At the PBEsol level, cubic RhAl₂ (Fm3̄m, no. 225) shows a volume of 17 Å³/atom.
At the r2SCAN level, tetragonal CdHgS₂ (P4/nmm, no. 129) (superlattice with a 2 + 2 repeat) shows a volume of 21 Å³/atom.
According to PET-OMAD-S (machine-learned potential), trigonal Ru₃P₂ (P3̄m1, no. 164) has a volume of 13 Å³/atom.
At the PBEsol level, NiAs-type SnCu (P63/mmc) shows a volume of 18 Å³/atom. When SnCu (P63/mmc) is measured, the volume is 19.33 Å³/atom (diffraction).
According to r2SCAN, tetragonal HfCu (P4/nmm, no. 129) has a volume of 17 Å³/atom.
According to SevenNet-l3i5 (machine-learned potential), monoclinic LaYTa₂O₈ (Cm, no. 8) (superlattice with a 1 + 1 repeat) has a volume of 14 Å³/atom.
According to PBEsol, rhombohedral Zn₂Cd₂SeTe₃ (R3m, no. 160) (superlattice with a 2 + 2 repeat) has a volume of 30 Å³/atom.
At the r2SCAN level, orthorhombic CdHgRu₄P₂ (Amm2, no. 38) (superlattice with a 1 + 1 repeat) shows a volume of 15 Å³/atom.
At the PBEsol level, rhombohedral Hf₃Nb₃Si₂ (R32, no. 155) (superlattice with a 1 + 1 repeat) shows a volume of 17 Å³/atom.
At the PBEsol level, orthorhombic La₂Y₂GePTe₂ (Cmm2, no. 35) (superlattice with a 2 + 2 repeat) shows a volume of 28 Å³/atom.
At the r2SCAN level, orthorhombic AgIn₃SbAsSe₂ (Pmm2, no. 25) (superlattice with a 3 + 3 repeat) shows a volume of 30 Å³/atom.
At the WC level, hexagonal BaCuSb (P6₃/mmc, no. 194) shows a volume of 28 Å³/atom.
According to r²SCAN-L, body-centered cubic Pd has a volume of 15 Å³/atom. When Pd (Fm-3m) is measured, the volume is 14.71 Å³/atom (diffraction).
According to PBEsol, rhombohedral AgInSe₂ (R3m, no. 160) has a volume of 27 Å³/atom. As measured, AgInSe2 (I-42d) has a volume of 27.27 Å³/atom (diffraction).
At the PBEsol level, orthorhombic Sr₂CdSi (Amm2, no. 38) shows a volume of 31 Å³/atom.
According to r2SCAN, monoclinic MgCoPtSi₂ (C2/m, no. 12) (superlattice with a 1 + 1 repeat) has a volume of 15 Å³/atom.
According to MACE-MPA-0 (machine-learned potential), rhombohedral Zn₄SeTe₃ (R3m, no. 160) has a volume of 28 Å³/atom.
According to MACE-MPA-0 (machine-learned potential), Pt10InPb (Pmmm) has a volume of 17 Å³/atom.
At the optB86b-vdW level, Zn2SSe (I-42d) shows a volume of 21 Å³/atom.
At the r2SCAN level, tetragonal Al₂SbAs (P4̄2₁m, no. 113) (superlattice with a 2 + 2 repeat) shows a volume of 27 Å³/atom.
According to r2SCAN, orthorhombic LaTaFeSn₂ (Cmme, no. 67) (superlattice with a 1 + 1 repeat) has a volume of 23 Å³/atom.
According to HSE06, La2Au2AlInGa4 (Pmm2) (2 + 2 superlattice) has a volume of 21 Å³/atom.
At the MACE-MPA-0 (machine-learned potential) level, tetragonal TaNbRu₂Co₂Al₂ (P4̄m2, no. 115) (superlattice with a 1 + 1 repeat) shows a volume of 14 Å³/atom.
According to PBEsol, tetragonal BaMg₂CuIn (I4mm, no. 107) has a volume of 26 Å³/atom.
At the r2SCAN level, hexagonal ZnWN₂ (P6₃mc, no. 186) shows a volume of 11 Å³/atom.
At the MACE-MPA-0+D3(BJ) (machine-learned potential) level, tetragonal ZnSe (P4₂/mnm, no. 136) shows a volume of 24 Å³/atom. Measurements on ZnSe (F-43m) find a volume of 22.76 Å³/atom (diffraction).
At the r2SCAN level, TiCd (P4/nmm) shows a volume of 19 Å³/atom. Experimentally, it has a volume of 18.88 Å³/atom (diffraction).
At the SevenNet-0 (machine-learned potential) level, monoclinic U₂SbAsSe₂ (P2₁/m, no. 11) (superlattice with a 2 + 2 repeat) shows a volume of 23 Å³/atom.
According to rMS-RPBEl, Cs2BiSbTe4 (Pm) (1 + 1 superlattice) has a volume of 42 Å³/atom.
According to PBEsol, tetragonal CaLaTe₂ (P4/mmm, no. 123) has a volume of 32 Å³/atom.
At the OFR2 level, cubic MoMnFeGa (F4̄3m, no. 216) shows a volume of 12 Å³/atom.
At the r2SCAN level, tetragonal CdPbZr₆ (P4/nmm, no. 129) (superlattice with a 2 + 2 repeat) shows a volume of 23 Å³/atom.